As measured, LiCuVO4 (Imma) has an optical gap of 2.15 eV (single crystal, along b, ellipsometry on cooling).
Task: estimate the r2SCAN result for LiCuVO₄ (Imma).
Answer: calculated band gap 1.12 eV

Experiment gives Bi2Se3 (R-3m) a band gap of 0.27 eV (tetradymite, 298 K).
Q: What does r²SCAN+rVV10 give for rhombohedral Bi₂Se₃?
A: The calculated band gap is 0.62 eV.